Computed values

formula	symmetry	case	functional	remark	result	experiment
rhombohedral AlInGe₂Se₂	#160	-	HSE06	-	theoretical minimum vertical gap between the valence and conduction bands 1.30 eV; theoretical fundamental gap including spin–orbit effects 1.26 eV	-
monoclinic MnNb₃Sb₂	#11	-	r2SCAN	the magnetic order is undecided	max. atomic moment 3.90 μB; magnetic polarization J 0.00 T; magnitude of the spin polarization at the Fermi level 0.00 %; min(E_non-FM) − E_FM -3 meV per magnetic atom	-
cubic Ba₃AsCl₃	#221	-	r2SCAN+rVV10	-	K_0 31 GPa	-
hexagonal NbKO₂	#187	-	r2SCAN+rVV10	-	theoretical density 5.45 g cm⁻³; decomposition energy ΔE_d (compound minus competing phases) -9 meV per atom; cohesive energy (E_coh) 5.74 eV atom⁻¹	-
orthorhombic Pd₂Co	#71	-	r2SCAN	-	theoretical density 10.83 g cm⁻³; decomposition energy ΔE_d (compound minus competing phases) 31 meV per atom; cohesive energy (E_coh) 4.29 eV atom⁻¹; density of states at the Fermi level 0.60 per eV per atom	-
monoclinic Se₈S	#5	-	HSE06	-	theoretical band gap 1.70 eV	-
PbScS2	R-3m	(10-17) surface	r2SCAN	-	surface energy γ 0.30 J m⁻²	-
Nb6PdZn	Pm-3	-	r2SCAN+rVV10	-	theoretical band gap 0.00 eV	-
Sr3CoN3	P63/m	-	r2SCAN	the magnetic order is undecided	max. atomic moment 2.19 μB; magnetic polarization J 0.00 T	-
triclinic Bi₈Ge₃O₁₈	#1	-	r2SCAN	-	theoretical density 8.27 g cm⁻³; decomposition energy ΔE_d (compound minus competing phases) 25 meV per atom; cohesive energy (E_coh) 4.27 eV atom⁻¹	-
Ni2GaGe3	P-4m2	interstitial H	r2SCAN	-	net cell magnetic moment change ΔM for one added H atom 0.00 μB	-
orthorhombic PtCu₆O₈	#47	-	r2SCAN	-	atomic volume 11.4 Å³ per atom	-
triclinic ScCs₃Te₃	#2	-	r2SCAN+rVV10	-	theoretical minimum vertical gap between the valence and conduction bands 2.11 eV	-
ilmenite-type TlSbO₃	-	-	r2SCAN+rVV10	-	atomic volume 17.2 Å³ per atom	TlSbO3 (P6322): volume 17.40 Å³/atom (diffraction)
(100)-oriented cubic Hf₃As₃Te surface	#217	-	r2SCAN	-	ΔE_ads of undissociated CO₂ at the r²SCAN level -0.33 eV	-
orthorhombic Ge₂MoN₄	#74	-	r2SCAN	-	atomic volume 10.5 Å³ per atom	-